{"compound": "double perovskite La2NiRuO6", "system": "antimony substitutional on nickel (Sb_Ni), 1 in 4", "method": "DFT-HSE06", "calculated largest E_g near the Fermi energy [eV]": 1.013, "net spin magnetization integrated over the cell [Bohr magnetons]": 11, "highest spin magnetic moment among all atomic sites [Bohr magnetons]": 1.737}
{"compound": "MgCd4S5", "space_group": "Cm", "method": "LAK", "calculated largest E_g near the Fermi energy [eV]": 2.141, "calculated energy separation between the highest filled and lowest empty states [eV]": 2.141}
{"compound": "InGaZnO4", "space_group": "R3m", "system": "niobium substitutional on indium (Nb_In), 1 in 4", "expt.": "undoped InGaZnO4 (R-3m): band gap = 3.27 eV (powder, optical gap)", "method": "DFT-PBEsol", "remark": "doubtful: the moment doesn't fit the electron count, so bands are partly filled on this k-mesh", "calculated largest E_g near the Fermi energy [eV]": 1.275, "calculated energy separation between the highest filled and lowest empty states [eV]": 0.000}
{"compound": "RbSO4F", "space_group": "P-1", "system": "phosphorus substitutional on oxygen (P_O) (site 4 of 4), 1 in 16", "method": "PBE0", "remark": "doubtful: the cell isn't fully relaxed", "calculated largest E_g near the Fermi energy [eV]": 3.829, "calculated energy separation between the highest filled and lowest empty states [eV]": 3.829, "net spin magnetization integrated over the cell [Bohr magnetons]": 1, "highest spin magnetic moment among all atomic sites [Bohr magnetons]": 0.205}
{"compound": "Mg2CdSe3", "space_group": "Cc", "method": "DFT-HSE06", "calculated largest E_g near the Fermi energy [eV]": 2.852, "calculated energy separation between the highest filled and lowest empty states [eV]": 2.852}
{"compound": "Rb2LaBiS4", "space_group": "P2/m", "method": "DFT-HSE06", "calculated largest E_g near the Fermi energy [eV]": 2.657, "calculated energy separation between the highest filled and lowest empty states [eV]": 2.657}
{"compound": "Ga2Al2P3Sb", "space_group": "Amm2", "method": "DFT-HSE06", "calculated largest E_g near the Fermi energy [eV]": 0.891, "calculated energy separation between the highest filled and lowest empty states [eV]": 0.891}
{"compound": "CaAl2B2O7", "space_group": "R32", "system": "gallium substitutional on aluminum (Ga_Al), 1 in 8", "method": "HISS", "calculated largest E_g near the Fermi energy [eV]": 7.340, "calculated energy separation between the highest filled and lowest empty states [eV]": 7.340}